{"formula": "rock-salt ScN", "sg": "Fm-3m", "case": "+1.5% biaxial strain in the (110) plane", "experimental value": "ScN (Fm-3m): highest zone-centre phonon 340.7 cm⁻¹ (film, spectroscopic ellipsometry)", "xc": "HSE06 hybrid DFT", "remark": "without LO-TO splitting", "highest Γ-point phonon frequency [1/cm]": 300}
{"formula": "hexagonal ZnAg4Sr", "sg": "P-6m2", "xc": "DFT (PBEsol)", "mean atomic volume [Å3/atom]": 20.4}
{"formula": "HfTa2N", "sg": "P4/nmm", "case": "at 6 GPa", "xc": "DFT-LDA", "density of states within about 0.2 eV of the Fermi energy [states/eV per atom]": 0.656}
{"formula": "cubic AlIrRuMg", "sg": "F-43m", "xc": "r2SCAN+SOC", "mean atomic volume [Å3/atom]": 13.9}
{"formula": "rhombohedral La2AsBi", "sg": "R-3m", "xc": "MACE-MPA-0 (machine-learned potential)", "bulk modulus K [GPa]": 51}
{"formula": "cubic GaMg", "sg": "Pm-3m", "experimental value": "GaMg (I41/a): volume 19.16 Å³/atom (diffraction)", "xc": "DFT (PBEsol)", "mean atomic volume [Å3/atom]": 18.7}
{"formula": "B2AsP", "sg": "Cm", "xc": "r2SCAN meta-GGA", "bulk modulus K [GPa]": 156}
{"formula": "hexagonal Al3PdIr2Zr3", "sg": "P-62m", "xc": "OFR2", "density of states within about 0.2 eV of the Fermi energy [states/eV per atom]": 0.442}
{"formula": "tetragonal Ga2CdZr", "sg": "P4/mmm", "case": "at p = 1.5 GPa", "xc": "r2SCAN meta-GGA", "lowest Γ-point phonon frequency excluding acoustic modes (imaginary reported as negative) [1/cm]": 113.2}
{"formula": "orthorhombic InSc3N4", "sg": "Pmmn", "xc": "r2SCANh", "calculated energy gap [eV]": 1.61}
{"formula": "orthorhombic Pt4VMnHf2", "sg": "Cmmm", "case": "keeping the Mo2MnVPt4 lattice", "xc": "DFT (PBEsol)", "lowest Γ-point phonon frequency excluding acoustic modes (imaginary reported as negative) [1/cm]": 81.31}
{"formula": "SrZrP2O8", "sg": "C2/m", "xc": "MACE-MPA-0 (machine-learned potential)", "VRH shear modulus G [GPa]": 36.86, "polycrystalline Young's modulus (Hill) [GPa]": 91.70, "Poisson's ratio (Hill)": 0.244, "longitudinal sound speed in the polycrystalline material [km/s]": 5.597, "isotropic aggregate VS [km/s]": 3.257, "Debye temperature from elastic wave velocities [K]": 439.3}